Calculated properties

formula	symmetry	theory	remark	computed band gap [eV]	expt.
CuNi2S4	Fd-3m	r2SCAN	-	0.00	-
BaTe2O7	P2/c	DD-RSH-CAM with spin-orbit coupling	-	5.58	-
K2AuBi	Cmcm	HSE06	-	1.45	-
Ti5N4	I4/m	r2SCAN	-	0.00	-
LuSc3Mo2N6	C222	r2SCAN	-	0.33	-
Y2NbO5	R-3m	r2SCAN	-	0.00	-
MgBeTe2	I-42d	HSE06	-	2.85	-
ZrNbAl	P63/mmc	r2SCAN	-	0.00	-
CdI2Cl3	P-1	GW (G0W0 from HSE06)	-	3.25	-
Sr3MgGeP4	C2	r2SCAN	-	1.32	-
NiRhTe4	P21/c	r2SCAN	-	0.00	-
GdBiO3	P21/m	HSE06	-	3.75	GdBiO3 (fluorite-type cubic, Fm-3m): band gap 2.25 eV (powder, UV-Vis diffuse reflectance)
MoMn5C3	Cm	PBEsol	-	0.00	-
Y4TiF16	P-1	r2SCAN+rVV10	-	5.23	-
Cr5S6	C2/m	r2SCAN	-	0.00	-
PtTiSF6	P-1	r2SCAN+U+rVV10	-	0.39	-
ScHfSi	I4/mmm	r2SCAN	-	0.00	-
Co2OBr2	Fddd	HSE06	-	3.33	-
LaNdAcMnPO3Te	R-3m	HSE06	4f levels left out	1.51	-
CsRbAu2	I41/acd	HSE06	-	1.07	-
Al2HfS5	I-4m2	r2SCAN+rVV10	-	0.64	-
BaSO4	Cmcm	HSE06	-	6.79	-
Ba2Mn2P3H	Cmcm	HSE06	-	1.01	-
nevskite (BiSe)	P-3m1	r2SCAN+rVV10	-	0.00	-
KGaSn7	P-43m	r2SCAN+rVV10	-	0.00	-
Ba6AuScHf4O18	Immm	r2SCAN	-	1.76	-
Ti2GeN	P63/mmc	r2SCAN	-	0.00	-
Ba2CuSe3	P21/c	HSE06	-	1.50	-
BaWCu2	P-3m1	r2SCAN	-	0.00	-
MgHg2CoTe4	I-42m	HSE06	-	1.62	-
CoGeS4	R-3m	r2SCAN+rVV10	-	0.00	-
Ba2PdThO6	R-3	r2SCAN	-	2.15	-